Q: What does DFT (LDA) give for NiAgCu2 (P-3m1) (remark: doubtful)?
A: The net spin moment is 0.0 μB per atom.

Task: estimate the SevenNet-0 (machine-learned potential) result for trigonal Mn3CdTe4 (P-3m1) (remark: not the ground state).
Answer: bulk modulus 35 GPa

Q: What does PW91 give for orthorhombic Cd7Pd (Pmm2)?
A: The density of states within about 0.2 eV of the Fermi energy is 0.255 states/eV per atom.

Task: estimate the MACE-MPA-0 (machine-learned potential) result for tetragonal AlGaLa2Se6 (P4/mmm) (remark: without LO-TO splitting).
Answer: ω_max(Γ) 306 cm⁻¹

Q: What does DFT-PBEsol give for orthorhombic AgYSTe (Pmm2) (-2% (001) biaxial strain)?
A: The cell volume per atom is 24 Å³/atom.

Task: estimate the DFT-PBE result for a sheet of NbWS2Se2.
Answer: WF 5.6 eV

Task: estimate the SevenNet-l3i5 (machine-learned potential) result for monoclinic hafnium zirconate (HfZrO4) (C2).
Answer: energy relative to the P-4m2 ordering -1.262 meV per atom

Q: What does DFT-PBEsol give for tetragonal Hf2Ge (I4/mcm) (-1.5% (100) biaxial strain)?
A: The calculated electronic band gap is 0.0 eV.
Experimentally, unstrained Hf2Ge (I4/mcm) has a band gap of 0 eV (metallic, no gap).

Q: What does DFT-PBE give for rock-salt PbSe (Fm-3m) (+1% biaxial strain in the (111) plane) (remark: without LO-TO splitting)?
A: The ω_max(Γ) is 33 cm⁻¹.
As measured, unstrained PbSe (Fm-3m) has a zone-centre TO phonon of 44 cm⁻¹ (300 K).

Task: estimate the DFT-PBE result for tetragonal niobium(IV) oxide (NbO2) (I41/amd).
Answer: cell volume per atom 12 Å³/atom
In the lab, NbO2 (I41/a) shows a volume of 11.71 Å³/atom (diffraction).

Q: What does DFT-PBEsol give for TaSi3Ge4 (P-43m)?
A: The density of states within about 0.2 eV of the Fermi energy is 0.438 states/eV per atom.

Task: estimate the RPBE result for millerite (nickel monosulfide) (R3m) (-1% (0001) biaxial strain).
Answer: density of states within about 0.2 eV of the Fermi energy 0.454 states/eV per atom

Q: What does DFT-PBE give for orthorhombic Au2Ag (Cmcm)?
A: The crystallographic density D_x is 15.55 g/cm³, the mean NN distance is 2.922 Å, the unit-cell edge length a is 4.171 Å, the lattice parameter b is 12.36 Å, the unit cell dimension c is 4.157 Å and the avg. NN distance at the Ag site (12 neighbors) is 2.933 Å.

Task: estimate the PBE+D3(BJ) result for trigonal Ga4SeS3 (P3m1) (+1.5% (0001) biaxial strain).
Answer: hole effective mass m_h* harmonically averaged over directions 0.310 m_0 and average in-plane normal stress (+ tensile, − compressive) 1.775 GPa

Q: What does DFT-PBE give for Zn2SSe (P-4m2) (+1.5% biaxial strain in the (110) plane)?
A: The ε_s is 10.

Task: estimate the DFT-PBE result for Mg6CuS7 (R-3m).
Answer: cell volume per atom 17 Å³/atom